According to DFT (PBEsol), Au2PdSn3 (R-3c, rhombohedral) has a lowest Γ-point phonon frequency excluding acoustic modes (imaginary reported as negative) of 42.17 1/cm.

According to DFT (PBE), AlMn8Nb3 (P3m1, trigonal) has a lattice parameter along the a axis of 4.765 Å, a cell parameter along the c axis of 7.855 Å, a crystal density of 8.012 g/cc, a nearest-neighbor distance averaged over all atoms of 2.471 Å, a minimum first-shell coordination distance d_min of Al of 2.765 Å and a maximum first-shell bond length around aluminum of 2.903 Å.

According to MS2, TaMo (Pm-3m) has a density of states within about 0.2 eV of the Fermi energy of 0.590 states/eV per atom, an average electron speed at the Fermi level of 7.961 10⁵ m/s, an unscreened plasma energy averaged over polarisation directions of 8.098 eV and a (ρλ)_avg over directions of 6.736 10⁻¹⁶ Ω m².

According to DFT (PBE), Al2InO6Sc (R3, rhombohedral) (remark: doubtful: it includes the strain energy of another functional's geometry) has a heat of formation of -2.69 eV per atom.

At the MACE-MPA-0 (machine-learned potential) level, ordered Hf0.5Zr0.5As2 (Pmn2_1, orthorhombic) (+3% biaxial strain in the (100) plane) shows a strain energy per atom of 20.35 meV per atom and a ⟨σ_∥⟩ (tension positive) of 5.464 GPa.

At the DFT (PBEsol) level, Ce2NbO8V (I-4, tetragonal) shows a mean atomic volume of 12.8 Å³ per atom.

According to DFT (PBEsol), B4P3Sb (P-43m, cubic) (+3% biaxial strain in the (110) plane) has a hole effective mass (harmonic mean over directions) of 0.317 mₑ.

According to r2SCAN meta-GGA, TlGaTe2 (thallium gallium telluride) (I4/mcm, tetragonal) (-4.5% uniaxial strain along [001]) has a mean atomic volume of 30.9 Å³ per atom. As measured, unstrained TlGaTe2 (I4/mcm) has a volume of 30.48 Å³/atom (diffraction).

According to WC, AlGa2O6Sc (R-3, rhombohedral) (remark: doubtful: it includes the strain energy of another functional's geometry) has a heat of formation of -2.54 eV per atom.

At the DFT (PBE) level, O4TiW (Cmmm, orthorhombic) (+2.4% biaxial strain in the (001) plane) shows a density of states within about 0.2 eV of the Fermi energy of 0.635 states/eV per atom and a ⟨σ_∥⟩ (tension positive) of 9.214 GPa.

According to WC, S4SnW (P-6m2, hexagonal) (remark: doubtful: it includes the strain energy of another functional's geometry) has a heat of formation of -0.41 eV per atom.

According to PBE+U, MnO7RuSr3 (I4mm, tetragonal) has a calculated lowest unoccupied minus highest occupied band energy on the Brillouin-zone sampling grid (can exceed the band gap, 0 if smaller than 0.1 eV) of 0.00 eV.

At the PBEsol+U level, ordered BaTi0.5Zr0.5O3 (P4/mmm, tetragonal) (on the lattice of Ba2HfZrO6) shows a bulk modulus K of 126 GPa.

At the r2SCAN meta-GGA level, ZrSiS (P4/nmm) shows a mean atomic volume of 17.1 Å³ per atom. As measured, ZrSiS (P4/nmm) has a volume of 16.95 Å³/atom (diffraction).

At the PET-OMat-S (machine-learned potential) level, Fe2Pt3Ni3 (P4mm) shows an elastic constant C44 of 120.0 GPa, a polycrystalline Poisson's ratio ν (Hill average) of 0.231, a polycrystalline longitudinal sound velocity of 4.308 km s⁻¹, a S-wave velocity of the polycrystalline material of 2.547 km s⁻¹ and a θ_D from elastic constants of 356.9 K.

At the PET-OMat-S+D3(BJ) (machine-learned potential) level, ordered InTe0.5Se0.5 (R3m, rhombohedral) shows a bulk modulus K of 25 GPa.

At the DFT-LDA level, Al5CuMoW (P4/mmm, tetragonal) (-0.8% biaxial strain in the (001) plane) shows a calculated band gap E_g of 0.00 eV.

At the optB88-vdW level, HfPt3S7Se (P3m1, trigonal) (at 4.5 GPa) shows a density of states within about 0.4 eV of the Fermi energy of 0.119 states/eV per atom.

At the MACE-MPA-0 (machine-learned potential) level, IrO4Ta (P2_1/c, monoclinic) shows a mean atomic volume of 10.6 Å³ per atom.

At the MACE-MPA-0 (machine-learned potential) level, GaSe (P63/mmc) (remark: doubtful: it includes the strain energy of another functional's geometry) shows a total-energy difference E − E_R3m of 260.9 meV per atom.

At the DFT (PBE) level, Ta2WTiO8 (Pm) shows a crystal density of 8.628 g/cc, a nearest-neighbor distance averaged over all atoms of 2.005 Å, a lattice parameter along the a axis of 4.880 Å, a cell parameter along the b axis of 2.909 Å, a cell parameter along the c axis of 9.785 Å and an interaxial angle β in the conventional cell of 90.91 degrees.

According to DFT (PBEsol), NiPTi4 (P4/mcc, tetragonal) has a mean atomic volume of 14.3 Å³ per atom.

At the DFT (PBE) level, CaF4Mn (I4/mcm, tetragonal) (+2.4% biaxial strain in the (001) plane) shows a lattice strain perpendicular to the (001) planes of -1.145 %.

According to DFT (PBEsol), orthorhombic NiSiTi (+2% biaxial strain in the (001) plane) has a density of states within about 0.4 eV of the Fermi energy of 0.572 states/eV per atom, a strain energy per atom of 10.56 meV per atom and a ⟨σ_∥⟩ (tension positive) of 6.390 GPa.